Simulation summary

Compound	Symmetry	Case	Functional	Remark	Result	lab value
Ta$_3$RhFe$_2$Al$_3$	P$\bar{6}$2m, hexagonal	keeping the Hf$_3$RhFe$_2$Al$_3$ lattice	r2SCAN meta-GGA	-	density of electronic states g(E) within roughly 0.2 eV on either side of the Fermi level 0.571 states/eV per atom; spin polarization near the Fermi level -2.05 %; Voigt–Reuss–Hill shear modulus 62.05 GPa; modulus of elasticity (Hill average) 157.8 GPa; elastic stiffness constant C$_{11}$ 189.2 GPa; elastic stiffness constant C$_{12}$ 60.21 GPa	-
ordered Zr$_{1.5}$Ti$_{1.5}$Ir	R32, rhombohedral	-	DFT-LDA	-	density of electronic states g(E) within roughly 0.2 eV on either side of the Fermi level 1.249 states/eV per atom	-
Fe$_5$Co$_4$Pd	P4/mmm, tetragonal	-	DFT (PBEsol)	-	density of electronic states g(E) within roughly 0.2 eV on either side of the Fermi level 0.754 states/eV per atom; spin polarization near the Fermi level -61.54 %; highest spin moment of any atom 2.818 μ_B	-
MnWCo$_3$	Cc, monoclinic	-	HISS	-	density of electronic states g(E) within roughly 0.2 eV on either side of the Fermi level 0.330 states/eV per atom; spin polarization near the Fermi level -19.90 %; highest spin moment of any atom 3.725 μ_B	-
hcp Ni	P63/mmc	-3% biaxial strain in the (10-10) plane, other dimensions held	DFT (PBEsol)	-	density of electronic states g(E) within roughly 0.2 eV on either side of the Fermi level 1.917 states/eV per atom; mean Fermi speed 1.993 10⁵ m/s; spin polarization near the Fermi level -82.67 %; highest spin moment of any atom 0.579 μ_B; E$_{strained}$ − E$_{unstrained}$ 33.94 meV/atom; mean in-plane stress σ$_∥$ (positive = tensile) -18.59 GPa	unstrained Ni (Fm-3m): ordered moment = 0.6 μB (for Ni, reduced to saturation at 0 K)
strontium cobalt tungstate	Fm-3m, no. 225	+1.6% equibiaxial strain in (001)	DFT (PBEsol)	-	density of electronic states g(E) within roughly 0.2 eV on either side of the Fermi level 0.427 states/eV per atom; spin polarization near the Fermi level -96.72 %; highest spin moment of any atom 2.592 μ_B; E$_{strained}$ − E$_{unstrained}$ 4.291 meV/atom; mean in-plane stress σ$_∥$ (positive = tensile) 3.640 GPa	unstrained Sr2CoWO6 (P21/c): ordered moment = 2.35 μB (powder, for Co, 4 K, neutron diffraction)
Bi2O2Te	I4/mmm	-	DFT (PBEsol)	-	density of electronic states g(E) within roughly 0.2 eV on either side of the Fermi level 0.059 states/eV per atom	-
Hf$_2$Pd$_3$Au$_4$	C2/m, monoclinic	-	DFT (PBEsol)	-	density of electronic states g(E) within roughly 0.2 eV on either side of the Fermi level 0.315 states/eV per atom	-
InAl3N3P	Cm	-	AM05	-	density of electronic states g(E) within roughly 0.2 eV on either side of the Fermi level 0.105 states/eV per atom	-
Nb2Al	I4/mmm	-	rSCAN	-	density of electronic states g(E) within roughly 0.2 eV on either side of the Fermi level 1.021 states/eV per atom; mean Fermi speed 2.820 10⁵ m/s	-
TaNi$_3$	Pm$\bar{3}$m, cubic	-	WC	-	density of electronic states g(E) within roughly 0.2 eV on either side of the Fermi level 1.973 states/eV per atom; mean Fermi speed 1.394 10⁵ m/s	-
Ag2Te3	R-3m	-	rVV10	-	density of electronic states g(E) within roughly 0.2 eV on either side of the Fermi level 0.610 states/eV per atom	-
ZrV$_2$S	Cmcm, orthorhombic	-	r²SCAN+SOC	-	density of electronic states g(E) within roughly 0.2 eV on either side of the Fermi level 0.529 states/eV per atom	-
Zr$_4$TiAl$_3$	Fmmm, orthorhombic	-	optPBE-vdW	-	density of electronic states g(E) within roughly 0.2 eV on either side of the Fermi level 1.056 states/eV per atom; spin polarization near the Fermi level -0.01 %; highest spin moment of any atom 0.425 μ_B	-
W$_2$Ga$_3$	P$\bar{1}$, triclinic	-	AM05	-	density of electronic states g(E) within roughly 0.2 eV on either side of the Fermi level 0.488 states/eV per atom	-
K$_2$AlF$_6$	P$\bar{3}$m1, trigonal	at a pressure of 15 GPa	r2SCAN meta-GGA	-	density of electronic states g(E) within roughly 0.2 eV on either side of the Fermi level 1.227 states/eV per atom; Voigt–Reuss–Hill shear modulus 32.22 GPa; modulus of elasticity (Hill average) 88.28 GPa; elastic stiffness constant C$_{11}$ 160.8 GPa; elastic stiffness constant C$_{12}$ 93.05 GPa; elastic stiffness constant C$_{13}$ 91.28 GPa	-
AgCu	R$\bar{3}$m, rhombohedral	uniaxial [0001] strain of -0.75%	r²SCAN+rVV10	-	density of electronic states g(E) within roughly 0.2 eV on either side of the Fermi level 0.273 states/eV per atom; mean Fermi speed 12.79 10⁵ m/s	-
Ba4AsS3	Pm-3m	-	DFT-LDA	-	density of electronic states g(E) within roughly 0.2 eV on either side of the Fermi level 0.520 states/eV per atom	-
TaCuGa$_2$	P4/mmm, tetragonal	-	HSE12	-	density of electronic states g(E) within roughly 0.2 eV on either side of the Fermi level 0.142 states/eV per atom	-
MnFeF6	R-3	-	BLYP	not the ground state	density of electronic states g(E) within roughly 0.2 eV on either side of the Fermi level 0.663 states/eV per atom; spin polarization near the Fermi level -43.20 %; highest spin moment of any atom 3.689 μ_B	-
K$_2$TaBr$_6$	Fm$\bar{3}$m, cubic	+1.5% (001) biaxial strain, out-of-plane dimension fixed	DFT (PBEsol)	-	density of electronic states g(E) within roughly 0.2 eV on either side of the Fermi level 0.913 states/eV per atom; E$_{strained}$ − E$_{unstrained}$ 1.309 meV/atom; mean in-plane stress σ$_∥$ (positive = tensile) 0.447 GPa	-
In$_4$SbSe$_3$	I4/mmm, tetragonal	+1% (001) biaxial strain, out-of-plane dimension fixed	MS-PBEl	-	density of electronic states g(E) within roughly 0.2 eV on either side of the Fermi level 0.366 states/eV per atom	-
RhNi$_2$Cu$_2$Al$_5$	P4mm, tetragonal	(001) in-plane biaxial strain of -1%	OFR2	-	density of electronic states g(E) within roughly 0.2 eV on either side of the Fermi level 0.336 states/eV per atom	-
PtP	R$\bar{3}$m, rhombohedral	-	rev-vdW-DF2	-	density of electronic states g(E) within roughly 0.2 eV on either side of the Fermi level 0.562 states/eV per atom; mean Fermi speed 5.876 10⁵ m/s	-
SrAl$_2$	P6/mmm, hexagonal	-	DFT-LDA	-	density of electronic states g(E) within roughly 0.2 eV on either side of the Fermi level 0.536 states/eV per atom; mean Fermi speed 6.203 10⁵ m/s	-
Co$_2$VSi$_2$	I4/mmm, tetragonal	keeping the Co$_2$ZrSi$_2$ lattice	r²SCAN+SOC	-	density of electronic states g(E) within roughly 0.2 eV on either side of the Fermi level 0.659 states/eV per atom; highest spin moment of any atom 1.983 μ_B; largest orbital moment magnitude on any atom 0.016 μ_B	-
TiZrBi	P4/nmm, tetragonal	keeping the ScZrBi lattice	DFT (PBEsol)	-	density of electronic states g(E) within roughly 0.2 eV on either side of the Fermi level 1.446 states/eV per atom; elastic stiffness constant C$_{11}$ 16.97 GPa; elastic stiffness constant C$_{12}$ 52.85 GPa; elastic stiffness constant C$_{13}$ 80.10 GPa; elastic stiffness constant C$_{33}$ 91.80 GPa; elastic stiffness constant C$_{44}$ -9.31 GPa	-
AgCu$_2$I$_4$	P$\bar{4}$2m, tetragonal	(110) in-plane biaxial strain of +2%	optB86b-vdW	-	density of electronic states g(E) within roughly 0.2 eV on either side of the Fermi level 0.801 states/eV per atom	-
Sc$_3$CoIn	P6$_3$/mmc, hexagonal	uniaxial [1$\bar{1}$00] strain of -2.4%	DFT (PBEsol)	-	density of electronic states g(E) within roughly 0.2 eV on either side of the Fermi level 0.933 states/eV per atom; E$_{strained}$ − E$_{unstrained}$ 3.290 meV/atom; uniaxial stress σ (positive in tension) -2.112 GPa	-
SrNbF$_6$	Fm$\bar{3}$m, cubic	uniaxial [110] strain of -1.2%	DFT-LDA	-	density of electronic states g(E) within roughly 0.2 eV on either side of the Fermi level 1.643 states/eV per atom; E$_{strained}$ − E$_{unstrained}$ 0.153 meV/atom; uniaxial stress σ (positive in tension) -0.215 GPa	-
Ca$_3$CdO	Pm$\bar{3}$m, cubic	-	r²SCAN+rVV10	-	density of electronic states g(E) within roughly 0.2 eV on either side of the Fermi level 0.522 states/eV per atom	-
TaCoGe2	P4/nmm	-	r2SCAN meta-GGA	-	density of electronic states g(E) within roughly 0.2 eV on either side of the Fermi level 0.444 states/eV per atom; Voigt–Reuss–Hill shear modulus 105.0 GPa; modulus of elasticity (Hill average) 263.7 GPa; elastic stiffness constant C$_{11}$ 296.1 GPa; elastic stiffness constant C$_{12}$ 135.0 GPa; elastic stiffness constant C$_{13}$ 123.1 GPa	-